First-principles data

Formula	Symmetry	Case	Functional	Remark	Result	experiment
MoIr	P4/mmm	-	SCAN	-	density of states within about 0.2 eV of the Fermi level 0.466 states/eV per atom; mean Fermi velocity 7.626 10⁵ m/s	-
Pb₂TiS₃Se₃	P3m1	-	DFT-LDA	-	density of states within about 0.2 eV of the Fermi level 0.267 states/eV per atom; shear modulus (Hill average) 13.64 GPa; Young's modulus (Hill average) 36.88 GPa; elastic constant C11 106.2 GPa; elastic constant C12 35.39 GPa; elastic constant C13 27.77 GPa	-
NbTiCN	P2/m	-	HSE06 hybrid DFT	-	density of states within about 0.2 eV of the Fermi level 0.272 states/eV per atom	-
Mg₂PdNi	P4/mmm	-	TPSS	-	density of states within about 0.2 eV of the Fermi level 0.359 states/eV per atom	-
MoN	P6₃/mmc	-	BEEF-vdW	-	density of states within about 0.2 eV of the Fermi level 0.400 states/eV per atom	-
alpha-Al	-	-	r2SCAN+SOC	-	density of states within about 0.2 eV of the Fermi level 0.353 states/eV per atom; mean Fermi velocity 15.32 10⁵ m/s; Drude plasma energy (mean over directions) 12.36 eV; resistivity times mean free path, ρλ (mean over directions) 5.311 10⁻¹⁶ Ω m²	plasma energy = 14.98 eV, product of resistivity and mean free path = 7.6 10⁻¹⁶ Ω m² (single crystal, by Fuchs' model, residual resistivity against thickness)
VSe	P6̄m2	-	HSE06 hybrid DFT	-	density of states within about 0.2 eV of the Fermi level 0.607 states/eV per atom; mean Fermi velocity 4.128 10⁵ m/s	-
LaPdGe₂Si	I4mm	+1% biaxial strain in the (100) plane	DFT-LDA	-	density of states within about 0.2 eV of the Fermi level 0.255 states/eV per atom; mean in-plane stress, positive in tension 1.288 GPa	-
Ta₂AlCo₅	C222	-	r2SCAN meta-GGA	-	density of states within about 0.2 eV of the Fermi level 0.564 states/eV per atom; spin polarisation near the Fermi level -41.22 %; largest spin moment on one atom 1.537 μB	-
NiCuPb₂	P3̄m1	on the lattice of NiCuSb2	GAM	-	density of states within about 0.2 eV of the Fermi level 0.468 states/eV per atom; mean Fermi velocity 8.146 10⁵ m/s	-
epsilon-Au₃In	-	-	DFT-LDA	-	density of states within about 0.2 eV of the Fermi level 0.314 states/eV per atom	-
HfZrAsP	R3m	-	MS-B86bl	-	density of states within about 0.2 eV of the Fermi level 0.142 states/eV per atom	-
Mn₅Mo	C2/m	-	DFT-LDA	doubtful	density of states within about 0.2 eV of the Fermi level 1.430 states/eV per atom; spin polarisation near the Fermi level 16.29 %; largest spin moment on one atom 2.407 μB	-
BaCuAs	P6₃/mmc	-	DFT (PBEsol)	-	density of states within about 0.2 eV of the Fermi level 0.130 states/eV per atom; shear modulus (Hill average) 36.69 GPa; Young's modulus (Hill average) 91.33 GPa; elastic constant C11 118.3 GPa; elastic constant C12 32.29 GPa; elastic constant C13 37.95 GPa	-
HfCuSn	P6̄m2	-	WC	-	density of states within about 0.2 eV of the Fermi level 0.397 states/eV per atom	-
TaGe	I4₁md	-	HISS	-	density of states within about 0.2 eV of the Fermi level 0.616 states/eV per atom; mean Fermi velocity 2.924 10⁵ m/s	-
CaNiCu₄	P6̄m2	-	r2SCAN+rVV10	-	density of states within about 0.2 eV of the Fermi level 0.346 states/eV per atom	-
WNb2C3	Amm2	-	r2SCAN meta-GGA	-	density of states within about 0.2 eV of the Fermi level 0.565 states/eV per atom; Drude plasma energy (mean over directions) 4.086 eV; resistivity times mean free path, ρλ (mean over directions) 11.56 10⁻¹⁶ Ω m²	-
Sc2HfRu2	P-3m1	-	r2SCAN meta-GGA	-	density of states within about 0.2 eV of the Fermi level 0.628 states/eV per atom	-
LaPt	Cmcm	-	HSE06 hybrid DFT	-	density of states within about 0.2 eV of the Fermi level 0.590 states/eV per atom; mean Fermi velocity 6.431 10⁵ m/s	-
TaMo5	Cmmm	-	r2SCAN meta-GGA	-	density of states within about 0.2 eV of the Fermi level 0.478 states/eV per atom; Drude plasma energy (mean over directions) 6.968 eV; resistivity times mean free path, ρλ (mean over directions) 8.527 10⁻¹⁶ Ω m²	-
MgMoPt₆	P4/mmm	-	DFT (PBEsol)	-	density of states within about 0.2 eV of the Fermi level 0.662 states/eV per atom; shear modulus (Hill average) 111.1 GPa; Young's modulus (Hill average) 289.7 GPa; elastic constant C11 360.5 GPa; elastic constant C12 191.2 GPa; elastic constant C13 192.2 GPa	-
NaRhF₆	R3̄	-	DFT-LDA	-	density of states within about 0.2 eV of the Fermi level 0.861 states/eV per atom; spin polarisation near the Fermi level -99.82 %; largest spin moment on one atom 1.155 μB	-
Ir₃InAl₂	P4/mmm	-	optB88-vdW	-	density of states within about 0.2 eV of the Fermi level 0.301 states/eV per atom	-